DFT results

- trigonal ordered InP$_{0.5}$As$_{0.5}$(11-20) (P3m1, trigonal), 6.3 Å film: optB88-vdW VBM depth below vacuum 5.36 eV
- monoclinic SnGe$_2$SeTe$_2$ (Cm, monoclinic): HSE06@PBE calculated bandgap 0.49 eV
- rhombohedral Al$_3$Ba$_3$SiGe$_2$ (R32, rhombohedral): MACE-MPA-0 (machine-learned potential) polycrystalline shear modulus in the Voigt-Reuss-Hill approximation 29.54 GPa, modulus of elasticity (Hill average) 71.18 GPa, max. Γ phonon freq. (computed cell) 349.2 cm^-1, mixing enthalpy with respect to P-6m2 BaAlGe and P-6m2 BaAlSi -2.320 meV atom⁻¹, Poisson's ratio (Voigt–Reuss–Hill average) 0.205, v$_L$ (polycrystal) 4.265 km/s
- HfZrTi2O8 (P2): PBE mean atomic volume 11.6 Å³/atom
- rhombohedral Cs$_2$HF (R-3m, rhombohedral): PBEsol calculated bandgap 3.14 eV
- CoNiSi4 (R-3m), neutral Ni-on-Si antisite (10-fold site), 24-atom cell, from the pure elements: WC (remark: doubtful: it includes the strain energy of another functional's geometry) ΔE$_f$ 1.14 eV
- trigonal Zr$_3$CN$_2$(10-10) (P-3m1, trigonal), 5.6 Å film: PBEsol N(E) within ~0.2 eV of E$_F$ 0.508 states/eV per atom
- cubic ordered Mg$_{0.5}$Zn$_{0.5}$In$_2$O$_4$ (F-43m, cubic), F incorporated on the O sublattice (next to 3 In and 1 Zn), 12.5% F: r2SCAN cell parameter a 9.069 Å, avg. dopant–NN distance (4 neighbors) 2.336 Å, volumetric strain based on volume per atom 4.113 %
- tetragonal ordered Hf$_{0.25}$Zr$_{0.5}$Ti$_{0.25}$O$_2$ (I-42m, tetragonal): PBEsol average high-frequency dielectric constant 5.680, direction-averaged n(0) 2.383, optical birefringence (extraordinary minus ordinary) -0.148
- tetragonal ordered PbS$_{0.5}$Se$_{0.5}$ (P4/mmm, tetragonal), neutral Pb vacancy (next to 2 S and 4 Se), 32-atom cell: revPBE calculated highest occupied to lowest unoccupied eigenvalue gap 0.000 eV
- cubic magnesium germanide(1 1 1), 11.0 Å film: HSE06@PBE conduction band minimum below the vacuum level 2.56 eV
- orthorhombic Al$_4$TaTi(0 1 0) (Amm2, orthorhombic), 5.9 Å film: r2SCAN+SOC N(E) within ~0.2 eV of E$_F$ 0.560 states/eV per atom
- orthorhombic La$_2$NCl$_3$ (Ibam, orthorhombic), neutral interstitial N, 24-atom cell, from the pure elements: PBEsol+D3 (remark: doubtful: it includes the strain energy of another functional's geometry) ΔE$_f$ 1.51 eV
- monoclinic Ga$_3$In$_3$S$_2$Se$_4$ (Cm, monoclinic), two-dimensional crystal, 1 layer: r2SCAN+D3(BJ) enthalpy of formation -0.63 eV/atom
- zinc-blende GaAs (F-43m), (110) surface, 6.1 Å film: PBE VBM depth below vacuum 5.02 eV; vs observed: ionisation energy 5.47 eV ((110) face)
- monoclinic NbTi$_4$N$_5$ (C2/m, monoclinic), neutral N vacancy (next to 2 Nb and 4 Ti), 30-atom cell: rev-vdW-DF2 N(E) within ~0.4 eV of E$_F$ 0.450 states/eV per atom
- Cs2LiSbI4Br2 (Pm): PET-OMat-S (machine-learned potential) enthalpy of formation -1.20 eV/atom
- rhombohedral bismuth telluride (Bi$_2$Te$_3$) (R-3m, rhombohedral), two-dimensional crystal, 1 layer: LDA enthalpy of formation -0.14 eV/atom
- orthorhombic ordered Ge$_{0.5}$Si$_{0.5}$O$_2$ (Cmmm, orthorhombic), F incorporated on the O sublattice (next to 2 Ge and 1 Si), 1 in 16: PBE+D3 calculated largest spacing between adjacent energy levels near the Fermi level 2.258 eV, calculated highest occupied to lowest unoccupied eigenvalue gap 0.000 eV
- rhombohedral IrRu (R-3m, rhombohedral): PBE (remark: doubtful: it includes the strain energy of another functional's geometry) enthalpy of formation 0.01 eV/atom
- orthorhombic Al$_2$In$_4$B$_2$Sb$_7$As (Amm2, orthorhombic): PBEsol mixing enthalpy with respect to Pmm2 In$_2$AlBSb$_4$ and Pmm2 In$_2$AlBAs$_4$ -6.183 meV atom⁻¹
- trigonal Pt$_3$HfSe$_4$Te$_4$ (P3m1, trigonal), two-dimensional crystal, 2 layers: rev-vdW-DF2 (remark: doubtful) VBM depth below vacuum 5.54 eV
- trigonal GeSiCSn (P3m1, trigonal): PET-OMAD-S (machine-learned potential) mean atomic volume 18.3 Å³/atom
- Cu2Se (Cmcm), As substituting for Se, 25% As: PBE N(E) within ~0.4 eV of E$_F$ 0.190 states/eV per atom
- rhombohedral Al$_3$Cu$_4$ (R-3m, rhombohedral): EAM (force field) lowest optical-branch frequency at the BZ center (negative for an imaginary mode) 48.08 cm^-1
- orthorhombic distrontium cuprate (Sr$_2$CuO$_3$) (Immm, orthorhombic), (0 0 1) facet, 6.3 Å film: PET-MAD-S 1.6 (machine-learned potential) surface energy 0.67 J/m²
- 2H-Si$_{0.5}$Ge$_{0.5}$: PBEsol mean atomic volume 21.2 Å³/atom
- AlTh$_2$, (101) thin film, about 9 Å thick, with Au for the outermost Al: PBEsol average nearest-neighbor distance 2.988 Å, thickness d from the bottommost to the topmost atom 7.212 Å, nearest-neighbour separation between a substitutional atom and the host film 2.833 Å
- cubic SnAgNi$_2$ (Fm-3m, cubic), Cu incorporated on the Ni sublattice, 1 in 16: optB88-vdW N(E) within ~0.4 eV of E$_F$ 0.573 states/eV per atom
- fluorite-type cobalt disilicide, Ru incorporated on the Co sublattice, 1 in 8: PBEsol cell parameter a 5.366 Å, avg. dopant–NN distance (8 neighbors) 2.411 Å, volumetric strain based on volume per atom 2.247 %
- tetragonal ordered Hf$_{0.5}$Ti$_{0.5}$N (P4/mmm, tetragonal): r2SCAN+rVV10 N(E) within ~0.2 eV of E$_F$ 0.396 states/eV per atom, average Fermi velocity 7.636 10⁵ m/s
- cubic AlAgCs$_2$Cl$_6$ (Fm-3m, cubic): r2SCAN cell parameter a 10.23 Å